Simulation summary

Se1 Si1 Th1 [I4/mmm] (+3% shear, axes [110] and [001]) was studied in hybrid DFT (HSE06) (remark: without LO-TO splitting), where its top zone-centre optical mode equals 327 1/cm.

Within DFT (PBEsol), NaCl-type gallium monotelluride ((001) biaxial strain, ε = +0.75%) is found to have a calculated band gap E_g of 0.00 eV. Experiment gives unstrained GaTe (C2/m) a band gap of 1.66 eV (298 K).

ordered Mg₀.₃₇₅Zn₀.₆₂₅S₀.₈₇₅Se₀.₁₂₅ [P3m1] was studied in DFT (PBEsol), where its calculated minimum direct band gap equals 1.685 eV.

Within SevenNet-0 (machine-learned potential), Nb1 Pt3 Ru6 Ta2 [C2/m] (8 GPa) is found to have a V/N of 14.8 Å³/atom.

Cs1 H6 K2 N3 [Cm] was studied in PET-OMat-S (machine-learned potential), where its formation energy from the elements equals -0.38 eV/atom.

Within SOGGA, In3 Sc2 Se6 Y1 [C2/m] is found to have a formation energy from the elements of -1.17 eV/atom.

Within optB88-vdW, Al1 Bi1 S2 [C2/c] is found to have a bulk modulus B_0 of 69 GPa.

MgSr2Zn [P4/mmm] was studied in DFT (r2SCAN), where its electrical resistivity at 300 K equals 28.9 micro-ohm cm.

Al1 As4 N1 Sb4 [I4̄] was studied in DFT (r2SCAN) (remark: without LO-TO splitting), where its top zone-centre optical mode equals 390 1/cm.

ordered ZnS₀.₂₅Se₀.₅Te₀.₂₅ [R3m] was studied in DFT (PBEsol), where its orientationally averaged effective hole mass (harmonic average) equals 0.231 m_0, its Hill shear modulus equals 28.31 GPa, its E_Hill equals 73.78 GPa, its single-crystal elastic constant C11 equals 106.6 GPa and its single-crystal elastic constant C12 equals 42.34 GPa.

Within DFT (PBEsol), CsCl-type IrAl (uniaxial [001] strain of -2.25%, laterally clamped) (remark: without LO-TO splitting) is found to have a top zone-centre optical mode of 310 1/cm.

Within DFT (PBEsol), Cu1 Ga2 Ni2 Ru1 Ta2 [C222] is found to have a V/N of 13.6 Å³/atom.

Within DFT (r2SCAN), Heusler VNi₂Al (remark: doubtful: two programs disagree under PBEsol) is found to have an index of refraction n for 589 nm light of 5.027.

Within DFT (r2SCAN), InGaB2N4 [I-42m] (remark: without LO-TO splitting) is found to have a top zone-centre optical mode of 907 1/cm.

Au3 Nb2 Ta1 [P4/mmm] (lattice fixed to that of TaNb₂Rh₃) was studied in hybrid DFT (HSE06), where its calculated band gap E_g equals 0.00 eV.

In2 Lu1 N4 Sc1 [P2/m] was studied in DFT (r2SCAN), where its calculated minimum direct band gap equals 2.441 eV.

zirconium orthogermanate [Cmmm] ((001) biaxial strain, ε = -0.75%) was studied in rigid-ion Morse (force field), where its strain-induced change in total energy equals 2.051 meV atom⁻¹ and its mean in-plane normal stress in the tension-positive convention equals -3.985 GPa.

Cu1 Ni1 Ru1 Ta1 [Pmmm] ((001) biaxial strain, ε = -0.8%) was studied in hybrid DFT (HSE06), where its N(E) within ~0.2 eV of E_F equals 0.124 states/eV per atom, its strain-induced change in total energy equals 2.407 meV atom⁻¹ and its mean in-plane normal stress in the tension-positive convention equals -3.728 GPa.

Within DFT (LDA), silver gallium disulfide [R3m] (remark: doubtful) is found to have an average ε_∞ of 10.22 and a directionally averaged long-wavelength refractive index of 3.196. In the lab, AgGaS2 (I-42d) shows an electronic permittivity of 5.7 (optical reflectivity). In the lab, AgGaS2 (chalcopyrite, I-42d) shows a refractive index of 2.32.

BaNiO2 [Cmcm] (+3.6% shear strain between [001] and [010]) was studied in PET-OMat-S (machine-learned potential) (remark: without LO-TO splitting), where its top zone-centre optical mode equals 540 1/cm.

Si5CGe4 [I-4m2] was studied in vdW-DF3-opt2, where its N(E) within ~0.2 eV of E_F equals 0.050 states/eV per atom.

Within DFT (PBEsol), Ag2 Ba1 Cd1 Zn1 [F222] (remark: doubtful: it relaxed to a cell whose proportions differ from the given one's by over 8%) is found to have a N(E) within ~0.2 eV of E_F of 0.472 states/eV per atom, a Hill shear modulus of 10.85 GPa, an E_Hill of 30.39 GPa, a single-crystal elastic constant C11 of 62.47 GPa, a single-crystal elastic constant C12 of 37.82 GPa and a single-crystal elastic constant C13 of 50.43 GPa.

Within rev-vdW-DF2, Ca2 Cl2 S1 [P3̄m1] is found to have a single-crystal elastic constant C13 of 15.12 GPa, a single-crystal elastic constant C33 of 27.42 GPa, a single-crystal elastic constant C44 of 11.45 GPa and a Poisson's ratio (Voigt–Reuss–Hill average) of 0.253.

Bi1 In1 S2 [C2/m] was studied in hybrid DFT (HSE06), where its formation energy from the elements equals -0.46 eV/atom.

Within hybrid DFT (HSE06), ordered Mg₀.₅Zn₀.₅NaF₃ [Fm3̄m] is found to have a calculated minimum direct band gap of 7.208 eV.

Within MACE-MPA-0 (machine-learned potential), HgZn2S3 [R3m] (remark: without LO-TO splitting) is found to have a top zone-centre optical mode of 309 1/cm.

Ag1 Cu1 [Pmma] was studied in DFT (PBEsol), where its Poisson's ratio (Voigt–Reuss–Hill average) equals 0.412, its polycrystalline longitudinal sound velocity equals 4.119 km s⁻¹, its shear sound speed (polycrystalline) equals 1.590 km s⁻¹ and its Debye temperature from elastic wave velocities equals 222.4 K.

Within hybrid DFT (HSE06), spinel MgIn2O4 [Fd-3m] is found to have a calculated minimum direct band gap of 3.555 eV.

Ba1 S3 Se1 Sr1 Ti1 [P2₁] was studied in DFT (PBEsol), where its average ε_∞ equals 5.847 and its directionally averaged long-wavelength refractive index equals 2.418.

Within optB86b-vdW, As1 Bi3 Nb3 Ta1 [Pmm2] (uniaxial [010] strain of +1.2%) is found to have a N(E) within ~0.2 eV of E_F of 0.304 states/eV per atom.

Within DFT (r2SCAN), LaZrBiO6 [P312] is found to have a static ε_r of 20.0.

Within DFT (PBEsol), ordered Mg₀.₄Cd₀.₆Se₀.₂Te₀.₈ [R3m] ((101̄0) biaxial strain, ε = +0.8%) is found to have a strain-induced change in total energy of 0.757 meV atom⁻¹ and a mean in-plane normal stress in the tension-positive convention of 0.466 GPa.